First-principles data

We ran PBE+D3(BJ) on a sheet of WMoS3Se in Cm (2 layers) and found that its theoretical band gap is 0.98 eV.
When In2Ga2Se3Te in Fmm2 is calculated with DFT (PBEsol), the theoretical band gap is 0.00 eV.
When beta-carborundum is calculated with DFT-LDA, the theoretical band gap is 1.31 eV. When it is measured, the band gap is 2.36 eV (3C, approximate).
We ran DFT-LDA on Na2CdSnTe4 in I-42m, tetragonal (remark: doubtful: the gap is so narrow that the bands may be crossed or inverted) and found that its theoretical band gap is 0.13 eV.
We ran r2SCAN+D3(BJ) on a 2D sheet of WMoS2Se2 in Pm, monoclinic (2 ML) and found that its theoretical band gap is 0.89 eV. Experimentally, WMoS2Se2 (alloy, P63/mmc) has an optical gap of 1.74 eV (nanostructure, UV-Vis absorbance).
When ferroelectric lithium metaniobate in R3c, rhombohedral is calculated with HSE06@PBE, the theoretical band gap is 5.45 eV. Experimentally, it has an optical gap of 3.8 eV (optical absorption).
We ran optB88-vdW on a (100)-oriented surface of Ti3NbN4 in I4/mmm, tetragonal (thickness t = 8.6 Å) and found that its theoretical band gap is 0.00 eV.
When In8AlGaP2As8 in Pm is calculated with rSCAN (remark: doubtful: the gap is so narrow that the bands may be crossed or inverted), the theoretical band gap is 0.11 eV.